First-principles data

PET-OMat-S (machine-learned potential) gives Ga2Al2SnO8 (C2/m) (+2% biaxial strain in the (100) plane) a strain energy per atom of 8.626 meV/atom and a half-trace of the in-plane stress tensor (compression negative) of 5.967 GPa. CHGNet 0.3.0 (machine-learned potential) gives ordered Ta0.8Nb0.2N (Amm2, #38) a volume per atom of 10.9 Å³ per atom. DFT-PBE gives Sn2Ge3SiN8 (Pm) (+1% biaxial strain in the (001) plane) a maximum distance from Sn to its first-shell neighbors of 2.111 angstrom and an ε⊥ (normal to the (001) plane) of -0.674 %. PET-OMat-S (machine-learned potential) predicts that Li2TaOsO6 (R3, #146) (biaxial ε∥ = -2.4%, (0001) plane) has a volume per atom of 10.3 Å³ per atom. DFT-PBEsol predicts that ordered Hf0.5Zr0.5O2 (Pmmn, #59) (ε_biax = +1.5% in the (001) plane, all other strains zero) has a strain energy per atom of 8.693 meV/atom and a half-trace of the in-plane stress tensor (compression negative) of 8.731 GPa. PBE+D3(BJ) predicts that In2SSe2 (P-3m1, #164) has a frequency of the lowest Γ-point optical mode (negative values denote imaginary frequencies) of -115.6 cm⁻¹. DFT-PBEsol gives W6NiZn (Pm-3) a D_calc of 17.29 g cm⁻³, an average nearest-neighbor distance ⟨dNN⟩ of 2.523 angstrom, an a of 4.903 angstrom and a mean bond length between the W site and its 14 nearest neighbours of 2.849 angstrom. DFT-PBEsol predicts that CuAl3 (C2/m, #12) has a DOS near EF (about ±0.2 eV) of 0.338 states/eV per atom, a mean carrier speed at the Fermi energy of 11.01 10⁵ m/s, a modulus of rigidity (Hill average) of 40.40 GPa, an aggregate Young's modulus Y (VRH) of 106.8 GPa, a Poisson's ratio (Hill) of 0.322 and a vL (polycrystal) of 6.143 km/s. RPBE predicts that Ti3V2CN4 (R3m, #160) (under 6 GPa pressure) has a DOS near EF (about ±0.2 eV) of 0.480 states/eV per atom. DFT-PBE gives Hf2ZrNb2N5 (R-3m, #166) (biaxial ε∥ = -2%, (0001) plane) a volume per atom of 11.1 Å³ per atom. DFT-PBE gives SiC (R-3m, #166) a volume per atom of 11.1 Å³ per atom. Measurements on SiC (24-layer polytype, R3m) find a volume of 10.37 Å³/atom (diffraction). PBE+D3(BJ) predicts that BiNbCl8 (C2/m, #12) has a formation enthalpy of -1.17 eV/atom.